Relaxed structures from a DFT study of Li on As's site in As2Se3 (C2/m)

They can include metastable forms and reference structures, such as a clean host or a free molecule. Learned potentials proposed many of the starting structures, and made any amorphous part.

A periodic cell (As19LiSe30), relaxed in HSE06:
50
Lattice="-0.8078 0 9.4708 6.8407 -9.333 0.0162 6.8407 9.333 0.0162" pbc="T T T"
Se 4.933 -5.478 0.348
Se 4.981 1.79 0.274
Se 5.067 5.559 0.311
Se 11.778 0.107 0.393
As 9.58 -3.658 1.232
As 2.447 -1.767 1.294
As 9.498 0.08 1.314
As 2.753 1.766 1.32
As 9.522 3.809 1.399
Se 7.158 -3.76 2.74
Se 6.993 -0.065 2.651
Se 7.341 7.427 2.725
Se 7.029 3.695 2.789
Se 7.226 -7.327 3.013
Se 10.263 -1.801 3.126
Se 10.168 1.813 3.088
Se 3.501 -3.867 3.194
Se 3.582 0.083 3.187
Se 3.624 3.858 3.408
As 8.036 -1.837 4.003
As 7.921 1.836 4.023
As 8.196 5.586 4.215
As 8.132 -5.476 4.263
As 1.537 0.266 4.363
As 4.609 2.301 5.005
As 4.739 -5.792 5.301
As 4.9 5.772 5.423
As 4.825 -2.081 5.51
As 11.762 -0.015 5.505
Se 2.532 -2.007 6.094
Se 2.521 1.878 6.132
Se 9.341 3.569 6.143
Se 9.523 -3.588 6.322
Se 9.513 -0.023 6.403
Se 5.802 3.822 6.553
Se 5.725 -4.033 6.67
Se 5.818 -7.5 6.771
Se 5.901 7.542 6.859
Se 5.421 -0.701 7.395
Li 3.029 0.109 8.004
As 3.31 -3.759 8.135
As 10.192 -1.875 8.13
As 10.089 1.819 8.212
As 3.431 3.702 8.373
Se 7.924 -2.02 9.118
Se 7.833 1.854 9.112
Se 7.95 -5.618 9.174
Se 7.851 5.729 9.176
Se 4.467 -1.836 9.27
Se 0.816 0.083 9.4

A periodic cell (As19LiSe30), relaxed in DD-RSH-CAM with forces of up to 0.11 eV/Å left:
50
Lattice="-0.8078 0 9.4708 6.8407 -9.333 0.0162 6.8407 9.333 0.0162" pbc="T T T"
Se 4.942 -5.481 0.339
Se 4.987 1.779 0.283
Se 5.075 5.563 0.322
Se 11.789 0.101 0.395
As 9.577 -3.657 1.24
As 2.448 -1.77 1.282
As 9.489 0.082 1.299
As 2.746 1.775 1.333
As 9.517 3.801 1.387
Se 7.16 -3.76 2.735
Se 7.005 -0.067 2.654
Se 7.326 7.426 2.723
Se 7.029 3.699 2.78
Se 7.216 -7.323 3.005
Se 10.264 -1.797 3.135
Se 10.175 1.805 3.099
Se 3.502 -3.86 3.196
Se 3.58 0.063 3.193
Se 3.64 3.862 3.398
As 8.031 -1.84 4.018
As 7.924 1.847 4.032
As 8.186 5.593 4.212
As 8.136 -5.479 4.268
As 1.531 0.274 4.37
As 4.614 2.284 4.994
As 4.731 -5.781 5.28
As 4.9 5.754 5.422
As 4.823 -2.065 5.505
As 11.777 -0.022 5.499
Se 2.52 -1.994 6.099
Se 2.516 1.889 6.142
Se 9.333 3.564 6.153
Se 9.518 -3.597 6.327
Se 9.521 -0.026 6.391
Se 5.811 3.8 6.56
Se 5.727 -4.024 6.662
Se 5.814 -7.495 6.767
Se 5.904 7.529 6.861
Se 5.41 -0.673 7.399
Li 3.014 0.108 8.02
As 3.314 -3.763 8.119
As 10.208 -1.867 8.133
As 10.103 1.82 8.211
As 3.445 3.697 8.376
Se 7.924 -2.009 9.12
Se 7.824 1.858 9.102
Se 7.95 -5.62 9.174
Se 7.85 5.711 9.165
Se 4.461 -1.833 9.279
Se 0.801 0.09 9.407
